First-principles data

Experiment gives unstrained RuO2 (P42/mnm) a volume of 10.45 Å³/atom (diffraction). PBEsol predicts that ruthenia (P42/mnm) (uniaxial strain ∥ [110]: -0.5%) has a volume of 10.2 Å³ per atom. PBE predicts that ordered Sc0.5Ga0.5N (P3m1) has a volume of 13.2 Å³ per atom. In experiments on unstrained AuAl2 (Fm-3m), the volume is 18.00 Å³/atom (diffraction). PBEsol predicts that purple gold (AuAl2) ((001) in-plane biaxial strain of +1%) has a volume of 18.2 Å³ per atom. Experimentally, InI (Cmcm) has a volume of 37.35 Å³/atom (diffraction). LDA gives InI (Cmcm) a volume of 32.8 Å³ per atom. Measurements on unstrained BaHgO2 (P6322) find a volume of 20.59 Å³/atom (diffraction). r2SCAN gives BaHgO2 (R-3m) ((0001) in-plane biaxial strain of -1.5%) a volume of 23.4 Å³ per atom. Experimentally, unstrained CdF2 (Fm-3m) has a volume of 13.03 Å³/atom (diffraction). PET-OMat-S (machine-learned potential) gives cubic cadmium difluoride ((001) in-plane biaxial strain of -1.6%) a volume of 13.5 Å³ per atom. In the lab, unstrained In (I4/mmm) shows a volume of 25.49 Å³/atom (diffraction). PBEsol gives body-centered tetragonal indium metal (uniaxial strain ∥ [100]: +2.4%) a volume of 25.6 Å³ per atom. Measurements on SrSe (Fm-3m) find a volume of 30.23 Å³/atom (diffraction). PBEsol gives NaCl-type strontium monoselenide a volume of 29.7 Å³ per atom. Measurements on Na2O (Fm-3m) find a volume of 14.25 Å³/atom (diffraction). PBE+D3 gives antifluorite sodium monoxide a volume of 14.0 Å³ per atom. Measurements on Ti2CS (P63/mmc) find a volume of 12.49 Å³/atom (diffraction). RPBE gives Ti2CS MAX phase a volume of 12.8 Å³ per atom. LDA gives rock-salt MgSe (Fm-3m) a volume of 19.6 Å³ per atom. In the lab, TiC (Fm-3m) shows a volume of 10.13 Å³/atom (diffraction). LDA gives rock-salt titanium(IV) carbide (Fm-3m) a volume of 9.7 Å³ per atom.